Q: What does LDA give for Mo3Ti5C2N2 (space group C2)?
A: The density of states within about 0.4 eV of the Fermi level is 0.642 states/eV per atom.

Task: estimate the BLYP result for a neutral zinc interstitial in ZnZr8N4 (space group P-1) (26-atom cell).
Answer: density of states within about 0.4 eV of the Fermi level 0.523 states/eV per atom

Q: What does PBEsol give for a neutral Y vacancy (next to 2 B and 4 Se) in Y5BSe4 (space group I4/m) (40-atom cell)?
A: The density of states within about 0.4 eV of the Fermi level is 0.311 states/eV per atom.

As measured, NpP (Fm-3m) has an ordered moment of 2.2 μB (for Np).
Task: estimate the r²SCAN-L result for NpP (space group Fm-3m).
Answer: density of states within about 0.4 eV of the Fermi level 1.480 states/eV per atom, spin polarisation near the Fermi level 71.20 % and largest spin moment on one atom 3.480 μB

Q: What does PBEsol give for NbMn4In (space group F-43m)?
A: The density of states within about 0.4 eV of the Fermi level is 1.157 states/eV per atom, the spin polarisation near the Fermi level is 34.26 % and the largest spin moment on one atom is 0.833 μB.

Q: What does HSE12 give for Pd2PTe3 (space group P-3m1)?
A: The density of states within about 0.4 eV of the Fermi level is 0.303 states/eV per atom.

Task: estimate the r2SCAN result for platinum incorporated on the palladium sublattice (site 3 of 3) in Zn6Pd5 (space group C2/m) (1 in 15).
Answer: density of states within about 0.4 eV of the Fermi level 0.288 states/eV per atom

Q: What does HSE06 give for Ga12AuPd11Mg6Ca6 (space group P31m)?
A: The density of states within about 0.4 eV of the Fermi level is 0.352 states/eV per atom.

Q: What does HSE06 give for a neutral ruthenium-on-aluminum antisite in Al2RuHf6 (space group P-62m) (27-atom cell)?
A: The density of states within about 0.4 eV of the Fermi level is 0.725 states/eV per atom.

Task: estimate the PBEsol result for yttrium incorporated on the molybdenum sublattice in Al5Mo (space group C2/c) (1 in 6).
Answer: density of states within about 0.4 eV of the Fermi level 0.270 states/eV per atom

Q: What does LDA give for Pd2Co5Fe3 (space group P3m1)?
A: The density of states within about 0.4 eV of the Fermi level is 1.419 states/eV per atom, the spin polarisation near the Fermi level is -37.35 % and the largest spin moment on one atom is 2.613 μB.

Task: estimate the r2SCAN result for a neutral missing silicon atom in Au3Ba2Si (space group Pmm2) (24-atom cell).
Answer: density of states within about 0.4 eV of the Fermi level 0.499 states/eV per atom

Task: estimate the rev-vdW-DF2 result for NbHf2TiTe8 (space group P1).
Answer: density of states within about 0.4 eV of the Fermi level 0.507 states/eV per atom

Task: estimate the r2SCAN result for Mo3NbC2N2 (space group P-6m2).
Answer: density of states within about 0.4 eV of the Fermi level 0.252 states/eV per atom

Q: What does SOGGA give for a neutral missing platinum atom in Ni2PtMo (space group I4/mmm) (32-atom cell)?
A: The density of states within about 0.4 eV of the Fermi level is 0.881 states/eV per atom.

Task: estimate the TM result for sulfur incorporated on the carbon sublattice in AlV2C MAX phase (space group P6_3/mmc) (1 in 8).
Answer: density of states within about 0.4 eV of the Fermi level 0.593 states/eV per atom

Task: estimate the HSE06 result for cadmium incorporated on the nickel sublattice in NiPt2Fe (space group P4/mmm) (25% Cd).
Answer: density of states within about 0.4 eV of the Fermi level 0.338 states/eV per atom, spin polarisation near the Fermi level -45.03 %, net spin moment of the cell 20.79 μB and largest spin moment on one atom 3.743 μB

Q: What does r2SCAN give for chlorine incorporated on the selenium sublattice (next to 3 Cu and 1 Si) in Cu2SiSe3 (space group Imm2) (1 in 15)?
A: The density of states within about 0.4 eV of the Fermi level is 0.110 states/eV per atom.

Task: estimate the PBEsol result for Ti7C2N5 (space group C2/m).
Answer: density of states within about 0.4 eV of the Fermi level 0.365 states/eV per atom

Task: estimate the optB86b-vdW result for Sc2Mn2CoAl (space group C2/m).
Answer: density of states within about 0.4 eV of the Fermi level 0.996 states/eV per atom, spin polarisation near the Fermi level -0.49 % and largest spin moment on one atom 0.772 μB

Task: estimate the v2-sregTM result for Ni substituting for Cu in CuGa5 (space group I4/mcm) (1 in 4).
Answer: density of states within about 0.4 eV of the Fermi level 0.275 states/eV per atom

Q: What does HSE12s give for Sn5Si2Ge7 (space group R3m)?
A: The density of states within about 0.4 eV of the Fermi level is 0.045 states/eV per atom.

Q: What does BEEF-vdW give for Co8MoW2Nb (space group P-4m2)?
A: The density of states within about 0.4 eV of the Fermi level is 1.599 states/eV per atom, the spin polarisation near the Fermi level is -17.75 % and the largest spin moment on one atom is 0.818 μB.

Q: What does r2SCAN give for a neutral missing nickel atom (site 1 of 2) in Al4Ni2PtRu (space group P4/mmm) (32-atom cell)?
A: The density of states within about 0.4 eV of the Fermi level is 0.353 states/eV per atom.

Task: estimate the MS0 result for carbon incorporated on the boron sublattice in In2Ru2LaB (space group P4/mmm) (1 in 4).
Answer: density of states within about 0.4 eV of the Fermi level 0.351 states/eV per atom

Q: What does v2-sregTM give for Zn2NiScY2 (space group P2/m)?
A: The density of states within about 0.4 eV of the Fermi level is 0.737 states/eV per atom.

Q: What does SCAN+rVV10 give for Mg3Rh2PdIn3 (space group P-62m)?
A: The density of states within about 0.4 eV of the Fermi level is 0.422 states/eV per atom.

Q: What does r²SCAN+SOC give for Ga3In3PSb5 (space group Pmm2)?
A: The density of states within about 0.4 eV of the Fermi level is 0.039 states/eV per atom.

Task: estimate the r²SCAN-L result for lead incorporated on the molybdenum sublattice in Ni2Ru2Mo (space group I4mm) (1 in 5).
Answer: density of states within about 0.4 eV of the Fermi level 1.283 states/eV per atom

Task: estimate the vdW-DF3-opt2 result for germanium incorporated on the gallium sublattice in GaNi2Mg3 (space group Fd-3m) (1 in 4).
Answer: density of states within about 0.4 eV of the Fermi level 0.442 states/eV per atom

Task: estimate the GFN1-xTB (tight binding) result for sulfur incorporated on the selenium sublattice in 2H-NbSe2 (1 in 16) (remark: doubtful: it relaxed to a cell whose proportions differ from the given one's by over 8%).
Answer: density of states within about 0.4 eV of the Fermi level 1.014 states/eV per atom

Task: estimate the HSE06 result for zinc incorporated on the cobalt sublattice in CoTlF6 (space group R-3) (1 in 4).
Answer: density of states within about 0.4 eV of the Fermi level 0.140 states/eV per atom, spin polarisation near the Fermi level 83.92 %, net spin moment of the cell 11 μB and largest spin moment on one atom 3.183 μB